We ran TM on C4HfMo2V (P4/mmm, no. 123) and found that its volume is 10 Å³/atom.
When Ba6Ca2SrZn3 (Cmm2, no. 35) (+1.5% biaxial strain in the (001) plane) is calculated with r2SCAN, the volume is 45 Å³/atom.
We ran optB86b-vdW on Ca3GaHg2 (P4/mmm, no. 123) and found that its volume is 25 Å³/atom.
We ran rVV10 on Cd2STe (R-3m) (at 2 GPa) and found that its volume is 24 Å³/atom.
As measured, RuAl (Pm-3m) has a volume of 13.39 Å³/atom (diffraction). We ran LDA on ruthenium monoaluminide (P4/mmm, no. 123) and found that its volume is 13 Å³/atom.
We ran LDA on AgScSe2 (P3m1, no. 156) and found that its volume is 22 Å³/atom.
When O8TaVY2 (I-4m2, no. 119) is calculated with PBEsol, the volume is 14 Å³/atom.
When TaTiRu3 (Cmcm) is calculated with PET-MAD-S 1.6 (machine-learned potential), the volume is 15 Å³/atom.
When Sc2S3 (C2/m) is calculated with r2SCAN, the volume is 21 Å³/atom.
We ran r2SCAN on ordered Hf0.5Zr0.5O2 (I-4m2, no. 119) (at 2.5 GPa) and found that its volume is 14 Å³/atom.
We ran SevenNet-0 (machine-learned potential) on C3GaNSn3 (Pm, no. 6) and found that its volume is 15 Å³/atom.
We ran r²SCAN+D3(BJ)-ATM+SOC on RbCdIrI4Cl2 (C2) and found that its volume is 37 Å³/atom.